1. InSbSe [P-3m1, trigonal], (10-13)-oriented surface: r²SCAN+rVV10 (remark: perhaps lowered by a distortion) surface energy 0.53 J/m2
2. Sc₁₁Ga₂₀ReO₄₈ [F222, orthorhombic]: DFT-r2SCAN shear modulus 88 GPa, Young's modulus 227 GPa
3. BiGa3Te2 [I4/mmm], (110) surface: RPBE work function 4.38 eV
4. TaGa [Cmcm, orthorhombic], (112)-oriented surface: DFT-r2SCAN surface energy 2.07 J/m2
5. ZrTaCo₄ [F-43m, cubic], (211)-oriented surface: DFT-r2SCAN surface energy 2.55 J/m2
6. La₅RuTe₄ [I4/m, tetragonal]: DFT-r2SCAN energy of the cheapest swap of two unlike atoms -0.13 eV
7. orthorhombic silver indium disulfide: HSE06 with spin-orbit coupling excess of the least direct gap over the band gap by HSE06 with spin-orbit coupling 0.00 eV, narrowing of HSE06's band gap by spin-orbit coupling 0.01 eV
8. Be₃₅CoSe₃₆ [P1, triclinic]: DFT-r2SCAN shear modulus 38 GPa, Young's modulus 92 GPa
9. BaPt₂S₃ [P4₁2₁2, tetragonal]: a search for surface states (r²SCAN) (remark: may differ on a face or cut of like energy) calculated part of the gap that surface states fill 1.25 eV
10. Li₃LaAs₂ [P-3m1, trigonal]: DFT-r2SCAN energy of formation -1.18 eV/atom
11. Cu8Mg4Ge4NTe15 [Cm], (110) surface: DFT-r2SCAN surface energy 0.36 J/m2
12. n = 3 Ruddlesden–Popper Sr₄Ti₃O₁₀: DFT-r2SCAN electronic permittivity by r2SCAN 5.09; vs expt.: electronic permittivity 4.7 (powder, infrared reflectivity fit)